Be2Si2BiSb3 in C2
functional: r2SCAN meta-GGA
mean nearest-neighbour (NN) distance of antimony for a coordination number of 4: 2.523 Å
mean nearest-neighbour (NN) distance of bismuth for a coordination number of 4: 2.599 Å

Au1 Cu3 Sb4 Sn4 in P-43m
functional: DFT (PBEsol)
ΔE_f: 0.02 eV atom⁻¹

Au1 Ca1 Ge1 Zn2 in I4mm
functional: DFT (PBEsol)
remark: without LO-TO splitting
ω_max(Γ): 218 cm-1

Ag2 Pb2 S3 in C2/m, at the lattice parameters of Na2Pb2S3
functional: LC-ωPBE
lowest optical-branch frequency at the BZ center (negative for an imaginary mode): -65.05 cm-1

3R-MoSe2, ε_[11-20] = -0.75%, uniaxial
functional: B1WC
theoretical E_g^dir: 2.284 eV
measured: unstrained MoSe2 (2H, P63/mmc): smallest direct gap 1.69 eV (single crystal, 77 K, A exciton series limit, E perpendicular to c, exciton absorption series)

LaAuGa2 in R-3m
functional: HSE06 hybrid DFT
bulk modulus K: 79 GPa

Mo1 S1 Te1 in F-43m
functional: HSE06 hybrid DFT
mean density of states in a window of roughly ±0.4 eV centred on E_F: 0.508 states/eV per atom

Fe1 Ga1 Rh1 Zr1 in F-43m, at 3 gigapascals
functional: DFT (PBEsol)
mean density of states in a window of roughly ±0.2 eV centred on E_F: 0.152 states/eV per atom
average Fermi velocity: 2.931 10⁵ m/s

Sc2 Te3 in P2_1/m
functional: DD-r²SCANH
theoretical E_g^dir: 1.120 eV

Cd1 Mg1 O4 Zn2 in Cmmm, shear strain of +0.75% between the [010] and [001] directions
functional: vdW-DF2
strain energy per atom: -0.118 meV per atom
σ_shear: -0.138 GPa

Sn6SiS6O2 in Imm2
functional: HSE03
theoretical electronic band gap: 1.27 eV

Li3N in Pm-3m, +2% uniaxial strain along [001]
functional: DFT (PBEsol)
average volume per atom: 14.5 Å^3/atom
measured: unstrained Li3N (P6/mmm): volume 11.36 Å³/atom (diffraction)